DFT results

With PET-OMat-S (machine-learned potential), we obtain for Zr3Ta3Ga4 [Amm2] a compression modulus of 136 GPa.
Calculations on Zn₄C₃ [No. 166] with PET-OMAD-S (machine-learned potential) yield a compression modulus of 130 GPa.
With r2SCAN+D3(BJ), we obtain for BiSbTe₃ [No. 160] a compression modulus of 31 GPa.
With DFT (PBE), we obtain for cubic perovskite yttrium orthoaluminate a compression modulus of 201 GPa. When YAlO3 (Pnma) is measured, the bulk modulus is 204 GPa (room-temperature measured value quoted from Poirier).
Calculations on ZrPtGe [No. 216] with PET-MAD-S 1.6 (machine-learned potential) yield a compression modulus of 143 GPa.
Calculations on Hg₂Zn₂S₃Te [No. 156] with PET-OMat-S (machine-learned potential) yield a compression modulus of 49 GPa.
With AM05, we obtain for antifluorite magnesium stannide [No. 225] a compression modulus of 43 GPa. When Mg2Sn (Fm-3m) is measured, the bulk modulus is 41 GPa.
Calculations on Ge₄Se₃S [No. 221] with rSCAN yield a compression modulus of 64 GPa.
With MACE-MPA-0 (machine-learned potential), we obtain for PbSi₅N₈ [No. 166] a compression modulus of 222 GPa.
Calculations on InAl2As3 [P3m1] with MACE-MPA-0 (machine-learned potential) yield a compression modulus of 67 GPa.
With DFT (PBE), we obtain for L12 Pt3Sn [Pm-3m] a compression modulus of 199 GPa.
Calculations on dinickel silicide [No. 225] with DFT (PBE) yield a compression modulus of 168 GPa. Experimentally, Ni2Si (orthorhombic Pbnm, Pnma) has a bulk modulus of 147 GPa (x-ray diffraction).
Calculations on CdZnSn2O6 [R3] with MACE-MPA-0 (machine-learned potential) yield a compression modulus of 129 GPa.
Calculations on Al₂AsSb [No. 160] with DFT-LDA yield a compression modulus of 63 GPa.
Calculations on Zn₂SnSiO₆ [No. 146] with rigid-ion Morse (force field) yield a compression modulus of 159 GPa.
With revPBE+D3(BJ), we obtain for Al [Fm-3m] (started as I4/mmm) a compression modulus of 94 GPa. As measured, it has a bulk modulus of 75 GPa (293 K).
Calculations on rocksalt hafnium nitride with DFT (PBE) yield a compression modulus of 272 GPa. In the lab, it shows a bulk modulus of 260 GPa.
With PET-OMat-S (machine-learned potential), we obtain for NbSiC₂ [No. 156] a compression modulus of 185 GPa.
Calculations on SrCaCd₄P₄ [No. 12] with DFT (PBEsol) yield a compression modulus of 62 GPa.
With DFT (PBE), we obtain for Al₃As₂Sb [No. 119] a compression modulus of 60 GPa.
Calculations on zinc-blende GaAs [F-43m] with SevenNet-0 (machine-learned potential) yield a compression modulus of 58 GPa. In experiments on it, the bulk modulus is 76.9 GPa.
With PET-OMAD-S (machine-learned potential), we obtain for Ge7C [P3m1] a compression modulus of 75 GPa.
Calculations on Au [Fm-3m] with rev-vdW-DF2 yield a compression modulus of 157 GPa. Experimentally, it has a bulk modulus of 167 GPa (fcc, commercial purity).
Calculations on RuCoGeSi [No. 31] with SevenNet-0 (machine-learned potential) yield a compression modulus of 154 GPa.